* Ti2PdN in No. 166: r2SCAN meta-GGA (remark: doubtful) Drude plasma energy (along c) 2.556 eV, resistivity times mean free path, ρλ (along c) 28.70 10⁻¹⁶ Ω m²
* Mg3BN3 in P63/mmc, +1.5% biaxial strain in the (0001) plane: HSE06 hybrid DFT lowest optical phonon at the zone centre (negative if imaginary) 54.48 cm⁻¹
* HfZrSi2As2 in No. 99: r2SCAN meta-GGA formation energy -0.79 eV/atom
* BaCaB2O5 in No. 5: r2SCAN meta-GGA volume 13.5 Å³/atom
* ordered Si0.5Ge0.5 in No. 164: PET-OMAD-S (machine-learned potential) (remark: without LO-TO splitting) highest zone-center phonon frequency 478 cm-1; vs experiment: Si0.5Ge0.5 (diamond-type random alloy, Fd-3m): highest zone-centre phonon 490 cm⁻¹ (film, 300 K, Raman scattering)
* Cs3RbBr4 in Cmmm: HSE06+BSE refractive index at 589 nm with excitons 1.782
* PtAg5 in No. 189: PET-OMat-S (machine-learned potential) (remark: without LO-TO splitting) highest zone-center phonon frequency 165 cm-1
* Sn2PtS3Se3 in No. 156, -1.2% uniaxial strain along [0001]: DFT-LDA (remark: doubtful: it relaxed to a cell whose proportions differ from the given one's by over 8%) energy relative to the unstrained cell 0.312 meV/atom, uniaxial stress, positive in tension -0.401 GPa
* W2Mo2Te5Se3 in No. 6: rev-vdW-DF2 volume 24.5 Å³/atom
* W2Ir3Zn in P4/mmm: r2SCAN meta-GGA formation energy -0.32 eV/atom
* SrRuIrGa2 in No. 119: HSE06 hybrid DFT formation energy -0.45 eV/atom
* BaSrBiVO6 in No. 146: TASK calculated band gap 2.44 eV
* NbCd2Ag in No. 123: HSE06 hybrid DFT volume 18.8 Å³/atom
* Ba2PdCuSb2 in No. 187: DFT-LDA volume 27.7 Å³/atom
* InSbTe3 in No. 11: PBE0 (remark: doubtful) calculated smallest direct gap 1.502 eV
* MnHfBr6 in No. 148: HISS mean electron effective mass 1.01 m_e
* LaNi3ZnAl in No. 10: BLYP calculated band gap 0.00 eV
* ZnS in No. 156, +1% biaxial strain in the (10-10) plane: PET-MAD-S 1.6 (machine-learned potential) energy relative to the unstrained cell 1.736 meV/atom, mean in-plane stress, positive in tension 1.363 GPa
* TiRh2 in No. 65, -0.5% biaxial strain in the (001) plane: r2SCAN meta-GGA longest distance from Rh to its first shell of neighbours 2.843 Å, strain normal to the (001) plane 0.514 %
* zinc blende AlP, +3% biaxial strain in the (111) plane: PET-OMAD-S (machine-learned potential) energy relative to the unstrained cell 19.45 meV/atom, mean in-plane stress, positive in tension 4.896 GPa
* PtInF6 in No. 12: DFT-LDA (remark: doubtful: it includes the strain energy of another functional's geometry) formation energy -1.87 eV/atom
* ScWN3 in No. 26: DFT (PBEsol) volume 11.7 Å³/atom
* Pb2Cd2S3Se in No. 166: DFT-LDA volume 22.5 Å³/atom
* Mg2SiS4 in No. 227: r²SCAN+D3(BJ) (remark: without LO-TO splitting) highest zone-center phonon frequency 479 cm-1